First-principles data

At the DFT-LDA level, a neutral Al vacancy in AlBN2 in P-4m2 (under -1.2% of biaxial strain in the (001) plane, 64-atom cell) shows a calculated largest energy gap near the Fermi level of 2.522 eV and a calculated E_gap (HOMO-LUMO) of 0.000 eV.

According to PBE0@PBE, a neutral Ga-on-Al antisite (Ga_{Al}) in GaAlPSb in No. 160 (calculated in a cell of 28 atoms) has a calculated largest energy gap near the Fermi level of 1.339 eV and a calculated E_gap (HOMO-LUMO) of 1.339 eV.

At the HSE06@PBE level, Mg7ZnO8 in P2/m shows a calculated largest energy gap near the Fermi level of 5.482 eV and a calculated E_gap (HOMO-LUMO) of 5.482 eV.

At the HSE06@PBE level, GeSi5N8 in No. 6 shows a calculated largest energy gap near the Fermi level of 5.456 eV and a calculated E_gap (HOMO-LUMO) of 5.456 eV.

At the HSE06@PBE level, a neutral Se-on-Te antisite (Se_{Te}) in W2S2SeTe in No. 156 (calculated in a cell of 24 atoms) shows a calculated largest energy gap near the Fermi level of 1.054 eV and a calculated E_gap (HOMO-LUMO) of 1.054 eV.

According to GGA-PBE, KNbO3 in Amm2 has a calculated largest energy gap near the Fermi level of 2.206 eV and a calculated E_gap (HOMO-LUMO) of 2.206 eV.

According to mBJ, a Se-on-S substitution (Se_{S}) in NaBiS2 in No. 166 (sublattice concentration 1/14) has a calculated largest energy gap near the Fermi level of 2.241 eV and a calculated E_gap (HOMO-LUMO) of 2.241 eV. Measurements on NaBiS2 (alloy, Fm-3m) find a band gap of 1.4 eV (nanostructure, optical absorption).

At the LAK level, a Zn-on-In substitution (Zn_{In}) in InAlSb2 in No. 156 (doped with 11.1% zinc) shows a calculated largest energy gap near the Fermi level of 1.066 eV and a calculated E_gap (HOMO-LUMO) of 0.000 eV.

According to DFT-LDA, ottemannite Sn2S3 in No. 62 has a calculated largest energy gap near the Fermi level of 0.283 eV and a calculated E_gap (HOMO-LUMO) of 0.283 eV. When it is measured, the band gap is 1.09 eV.

According to HSE, a two-dimensional crystal of PbSb2Te4 has a calculated largest energy gap near the Fermi level of 1.150 eV and a calculated E_gap (HOMO-LUMO) of 1.150 eV.

At the HSE level, nadorite (PbSbO2Cl) shows a calculated largest energy gap near the Fermi level of 2.864 eV and a calculated E_gap (HOMO-LUMO) of 2.864 eV.

According to GGA-PBEsol, an Al-on-Cd substitution (Al_{Cd}) in cubic CdSe in No. 216 (sublattice concentration 1/16) (remark: doubtful) has a calculated largest energy gap near the Fermi level of 0.508 eV. Experiment gives undoped CdSe (zincblende, F-43m) a band gap of 1.7 eV (300 K).

At the PW91 level, Li2TaNbO6 in No. 146 shows a calculated largest energy gap near the Fermi level of 3.437 eV and a calculated E_gap (HOMO-LUMO) of 3.437 eV.

At the GGA-PBE level, a two-dimensional crystal of GeCrTe3 shows a calculated largest energy gap near the Fermi level of 0.262 eV and a calculated E_gap (HOMO-LUMO) of 0.262 eV.

At the HSE06@PBE level, a P-on-O substitution (P_{O}) in tetragonal ZrO2 (sublattice concentration 1/16) shows a calculated largest energy gap near the Fermi level of 1.764 eV, a calculated E_gap (HOMO-LUMO) of 1.233 eV, a net spin magnetic moment per cell of 1 μ_B and a largest local magnetic moment (spin contribution) of 0.219 μ_B. Experimentally, undoped ZrO2 (tetragonal, P42/nmc) has a band gap of 5.8 eV.

According to GGA-PBEsol, a P-on-As substitution (P_{As}) in chalcopyrite MgSiAs2 in No. 122 (sublattice concentration 1/16) has a calculated largest energy gap near the Fermi level of 1.049 eV and a calculated E_gap (HOMO-LUMO) of 1.049 eV. Experimentally, undoped MgSiAs2 (I-42d) has a band gap of 1.83 eV.

At the r²SCAN level, an O-on-N substitution (O_{N}) (site 1 of 5) in YSc2In2N5 in No. 44 (sublattice concentration 1/15) shows a calculated largest energy gap near the Fermi level of 1.479 eV and a calculated E_gap (HOMO-LUMO) of 0.000 eV.

According to RPBE+D3, a N-on-O substitution (N_{O}) (site 3 of 3) in SiO2 in No. 46 (doped with 12.5% nitrogen) has a calculated largest energy gap near the Fermi level of 3.965 eV and a calculated E_gap (HOMO-LUMO) of 0.851 eV. In the lab, undoped SiO2 (quartz, P3121) shows a band gap of 9.0 eV (approximate).

According to PW91, a Ti-on-In substitution (Ti_{In}) in InGa2AlAs4 in No. 115 (sublattice concentration 1/4) has a calculated largest energy gap near the Fermi level of 0.545 eV and a calculated E_gap (HOMO-LUMO) of 0.000 eV.

According to HSE06+D3(BJ), a neutral Se vacancy (V_{Se}) in Zn4S3Se in No. 38 (calculated in a cell of 48 atoms) has a calculated largest energy gap near the Fermi level of 2.918 eV and a calculated E_gap (HOMO-LUMO) of 2.918 eV.

According to HSE06@PBE, Al substituting for In (site 1 of 3) in In3Ga2N5 in Cm (1 in 9) has a calculated largest energy gap near the Fermi level of 1.443 eV and a calculated E_gap (HOMO-LUMO) of 1.443 eV.

According to HSE06@PBE, a neutral Ge-on-Sn antisite (Ge_{Sn}) (site 4 of 4) in Sn4GeSeTe4 in No. 8 (calculated in a cell of 30 atoms) has a calculated largest energy gap near the Fermi level of 0.266 eV and a calculated E_gap (HOMO-LUMO) of 0.266 eV.

At the LAK level, GaGe17Si6 in No. 1 shows a calculated largest energy gap near the Fermi level of 0.645 eV and a calculated E_gap (HOMO-LUMO) of 0.000 eV.

At the PBE+D3(BJ) level, GaAl3N4 in No. 111 (with -3% equibiaxial strain applied parallel to (001)) shows a calculated largest energy gap near the Fermi level of 3.256 eV and a calculated E_gap (HOMO-LUMO) of 3.256 eV. When Al0.75Ga0.25N (alloy, wurtzite, P63mc) is measured, the band gap is 5.25 eV (film, 300 K, deep-UV photoluminescence).